Calculated properties

Calculations on FeVO$_{4}$ (space group Pnc2, #30) with DFT-HSE06 yield a sizes of the largest moments within atomic spheres (Fe) of 4.02 μB. Experiment gives FeVO4 (P-1) an ordered moment of 4.51 μB (for Fe, the largest of three sites, along the ellipse's major axis, at 2 K, by neutron diffraction).

Calculations on Bi2AuF12 (space group P-1) with DFT-HSE06 yield a sizes of the largest moments within atomic spheres (Au) of 0.61 μB.